AgO3V (space group #227)
functional: r2SCAN+D3(BJ)
mean atomic volume: 12 A^3/atom
experimental value: AgO3V (C2/c): volume 14.08 Å³/atom (diffraction)

rock-salt NZr (space group #225)
functional: GGA-PBEsol
DOS within ~0.2 eV of EF: 0.330 states/eV per atom
average band velocity magnitude at EF: 10.26 10⁵ m/s
isotropic shear modulus μ (Hill approximation): 163.6 GPa
aggregate Young's modulus Y (VRH): 408.3 GPa
C11: 588.4 GPa
C12: 110.8 GPa
experimental value: shear modulus 160 GPa, Young's modulus 510 GPa (fcc), C11 471 GPa (295 K, neutron scattering), C12 88 GPa (295 K, neutron scattering)

LaO6Sc2Y (space group #121)
functional: LDA
mean atomic volume: 12 A^3/atom

HfTaVSi6 (space group P2)
functional: SCAN
calculated band-gap energy: 0.0 eV

BFe (space group #62), biaxial ε∥ = -1.5%, (001) plane
functional: GGA-PBEsol
lattice parameter a: 5.235 angstrom
b: 2.897 angstrom
length of lattice vector c: 4.009 angstrom
calculated density: 7.282 g/cm³
⟨dNN⟩: 1.936 angstrom
shortest bond length from B to its first coordination sphere: 1.781 angstrom
experimental value: BFe (Pnma): a = 5.501, b = 2.948, c = 4.06 Å (powder X-ray diffraction, on the paper's own axes); unstrained BFe (Pnma): density 6.75 g/cm³

SrLaCu10 (space group P6/mmm)
functional: SevenNet-0 (machine-learned potential)
heat of formation: -0.1 eV atom⁻¹

RuO4 (space group C2/c), at 4 GPa
functional: r2SCAN+D3(BJ)
largest O–ligand distance in the first coordination shell: 1.686 angstrom
relative volume change: -13.47 %

Ag2CoMnO4 (space group I-4m2)
functional: PW91
DOS within ~0.2 eV of EF: 0.791 states/eV per atom
spin polarization near EF: -33.89 %
highest spin magnetic moment among all atomic sites: 3.823 μ_B

gamma-Si3N4 (space group Fd-3m), -1.2% biaxial strain in the (001) plane
functional: GGA-PBEsol
remark: doubtful
hole effective mass (harmonic mean over directions): 0.689 m₀

S3SeW2 (space group #187), P-6m2 site ordering, fraction of unlike pairs = 20%
functional: PBE+D3(BJ)
total energy with respect to the P3m1-ordered phase: 0.963 meV per atom

CrHf2N3 (space group #164)
functional: GGA-PBE
remark: not the ground state
ρ × λ (directional average): 11.39 10⁻¹⁶ Ω m²
(ρλ)_ab: 10.37 10⁻¹⁶ Ω m²
bulk resistivity × MFP, c direction: 14.18 10⁻¹⁶ Ω m²

ZnSn3O4 (space group P4mm), at 1.5 GPa
functional: optB88-vdW
mean atomic volume: 18 A^3/atom

HfO7SiY2 (space group #8), uniaxial strain ∥ [001]: +1%
functional: LDA
largest Si–ligand distance in the first coordination shell: 1.670 angstrom
strain averaged over the two transverse directions: -0.318 %

Mo2Se3Te (space group #164)
functional: r²SCAN
remark: doubtful: it includes the strain energy of another functional's geometry
heat of formation: -0.6 eV atom⁻¹

Se2Te2VW (space group #187), moments aligned ferromagnetically
functional: LDA
highest spin magnetic moment among all atomic sites: 0.902 μ_B

B2 MoW
functional: GGA-PBEsol
remark: doubtful: it includes the strain energy of another functional's geometry
relative total energy (Ama2 phase taken as zero): -96.20 meV per atom

AsGa4 (space group #215)
functional: rev-vdW-DF2
remark: without LO-TO splitting
maximum zone-center phonon frequency (no LO-TO splitting): 239 cm⁻¹

O9Pb3Ti2Zr (space group #25), biaxial ε∥ = -1.5%, (100) plane
functional: LDA
largest Ti–ligand distance in the first coordination shell: 2.014 angstrom
out-of-plane strain ε⊥ for the (100) orientation: 1.170 %

WMo3Se2Te6 (space group P3m1)
functional: HSE06@PBE
calculated band-gap energy: 0.9 eV

Hf2ZrGeO8 (space group Amm2)
functional: GGA-PBE
heat of formation: -2.9 eV atom⁻¹

O4SiTi (space group #3), uniaxial [010] strain of -3.6%, laterally clamped
functional: PBEsol+U
remark: doubtful
hole effective mass (harmonic mean over directions): 2.232 m₀

Mg3Sc (space group #221), at the lattice parameters of ScIn3
functional: AM05
remark: doubtful
average band velocity magnitude at EF: 4.338 10⁵ m/s

AgLiO (space group #139), I-4m2 before relaxation
functional: GGA-PBE
mean atomic volume: 14 A^3/atom

AgF6TiTl2 (space group #225)
functional: GGA-PBE
lowest zone-centre optic mode frequency (negative when imaginary): -54.77 cm⁻¹